Computed values

Within r2SCAN+rVV10, TlAs4O6(N3) (space group P6/mmm, No. 191) is found to have a formation energy per atom of -0.85 eV/atom.
Within DFT (r2SCAN), HfBeAs (space group P63/mmc, No. 194) is found to have a formation energy per atom of -0.41 eV/atom.
Within rev-vdW-DF2, (HF)(NF3) (space group P21, No. 4) is found to have a formation energy per atom of -0.88 eV/atom.
Within r2SCAN+rVV10, Cs6CdPb8 (space group R-3, No. 148) is found to have a formation energy per atom of -0.33 eV/atom.
Within DFT (r2SCAN), MgIn2O4 (space group Imma) is found to have a formation energy per atom of -2.14 eV/atom.
Ti2NbB4Cl2 (space group P-3m1, No. 164) was studied in r2SCAN+rVV10, where its formation energy per atom equals -1.27 eV/atom.
Within DFT (r2SCAN), RaAl4 (space group I4/mmm, No. 139) is found to have a formation energy per atom of -0.19 eV/atom.
AgMoAsO6 (space group P3, No. 143) was studied in DFT (r2SCAN), where its formation energy per atom equals -1.38 eV/atom.
Within DFT (r2SCAN), Mg2Cu (space group Fddd, No. 70) is found to have a formation energy per atom of -0.10 eV/atom. In experiments on Mg2Cu (Fddd), the formation enthalpy is -28.65 kJ/mol (calorimetry).
Mo2ReAlSi3B2 (space group Amm2) was studied in DFT (r2SCAN), where its formation energy per atom equals -0.34 eV/atom.
Within DFT (r2SCAN), CuInZrO4 (space group R3m, No. 160) is found to have a formation energy per atom of -2.05 eV/atom.
Within r2SCAN+rVV10, Cs2PdICl5 (space group I4mm, No. 107) is found to have a formation energy per atom of -1.43 eV/atom.